Simulation summary

According to DFT (r2SCAN), RbMnAsO (Pmc21, orthorhombic) has a shortest Mn–O bond length of 1.84 Å, a shortest Mn–As bond length of 2.45 Å and a shortest Rb–O bond length of 2.75 Å. At the r2SCAN+rVV10 level, BaLa2Te3 (Immm, orthorhombic) shows a mean Bader charge on barium atoms of 1.26 e, a mean Bader charge on lanthanum atoms of 1.56 e and a mean Bader charge on tellurium atoms of -1.46 e. At the DFT (r2SCAN) level, GdNi5 (P6/mmm) shows a shear modulus G of 76.4 GPa, a modulus of elasticity of 198 GPa, a lateral contraction ratio ν of 0.30, a theoretical density of 9.34 g cm⁻³, a bulk modulus B of 162 GPa and a universal anisotropy index A^U of 0.12. Measurements on it find a density of 9.07 g/cm³ (CaCu5 type, X-ray density from lattice constants). According to r2SCAN+rVV10, alpha-Cs3Sb2Cl9 (P-3m1) has an atomic volume of 32.1 Å^3/atom. In experiments on Cs3Sb2Cl9 (P321), the volume is 33.68 Å³/atom (diffraction). At the r2SCAN+U level, MgTi2O4 (Imma, orthorhombic) shows a 3d-projected electron count per Ti site in the occupied bands of 2.2, a DOS-weighted average of E − E_VBM over occupied Ti 3d states of -3.60 eV, a 2p-projected electron count per O site in the occupied bands of 5.1 and a DOS-weighted average of E − E_VBM over occupied O 2p states of -5.23 eV. At the DFT (r2SCAN) level, Pr2Sn2O7 pyrochlore shows a stiffness coefficient c11 of 295 GPa, a stiffness coefficient c12 of 120 GPa and a stiffness coefficient c44 of 95.3 GPa. According to DFT (r2SCAN), BaFe3As3 (P21/m, monoclinic) has an electric field gradient Vzz at Ba of 5.50 ×10²¹ V/m², a ηQ(Ba) of 0.59, a magnitude of the Ba quadrupole coupling constant of 31.4 MHz and a position of the highest-frequency peak in the barium NQR spectrum of 16.6 MHz. At the DFT (r2SCAN) level, Ba2Au3Ga (Fmmm) shows an atomic volume of 28.4 Å^3/atom. At the DFT (r2SCAN) level, BaPtAuZn2 (I4mm, tetragonal) shows a volume-normalised absorption cross-section of a small spherical particle in water over 400–700 nm of 23 μm²/μm³ and a volume-normalised absorption cross-section of a small spherical particle in water over 700–1350 nm of 6.0 μm²/μm³. At the r2SCAN+rVV10 level, C7H3O2N2Cl (P-1, triclinic) shows a 2p-projected electron count per N site in the occupied bands of 2.6, a DOS-weighted average of E − E_VBM over occupied N 2p states of -4.17 eV, a 3p-projected electron count per Cl site in the occupied bands of 5.0 and a DOS-weighted average of E − E_VBM over occupied Cl 3p states of -2.75 eV. At the DFT (r2SCAN) level, Mn2Rh3Ir2 (C2/m, monoclinic) shows a formation energy per atom of -0.24 eV per atom. According to r2SCAN shifted to the HSE06 gap, NaIn(BF4)2 (P-3, trigonal) has a direct absorption onset at α = 1 μm⁻¹ of 6.11 eV, a calculated onset energy in excess of the band gap Eg of 0.15 eV, a direct absorption onset at α = 10 μm⁻¹ of 6.11 eV, an absorption coefficient at 589 nm from direct transitions of 0.00 per μm and a photovoltaic efficiency limit of a 0.5 μm film from direct optical transitions of 0.0 %.